- AuCl3 (space group P21/c), at 2 GPa: HSE06+D3 volume per atom 24.5 Å3/atom [experimental value: AuCl3 (P21/c) at ambient pressure: volume = 26.81 Å³/atom (diffraction)]